According to rev-vdW-DF2, CsCl-type FeTi has an elastic stiffness coefficient c33 of 401 GPa, an elastic stiffness coefficient c44 of 75.6 GPa and an elastic stiffness coefficient c66 of 75.6 GPa. Measurements on it find a C44 of 74.9 GPa (B2 (CsCl type), ultrasonic resonance and velocity). According to rVV10, rocksalt barium selenide (remark: without LO-TO splitting) has a top zone-centre optical mode of 108 cm^-1. Experiment gives it a highest zone-centre phonon of 100 cm⁻¹ (infrared reflection TO mode). At the MS2 level, TbScO3 [Pnma] shows a cell length a of 5.695 Å, a unit-cell parameter b of 7.919 Å and a c-axis length of 5.423 Å. Experimentally, TbScO3 (Pnma) has a = 5.723 Å (Pbnm b, on the paper's own axes). According to revPBE+D3, monoclinic thallium chromium selenide TlCr5Se8 [C2/m] (remark: D3 may have made this false) has a V/N of 21.0 Å3/atom. In experiments on it, the volume is 20.76 Å³/atom (diffraction).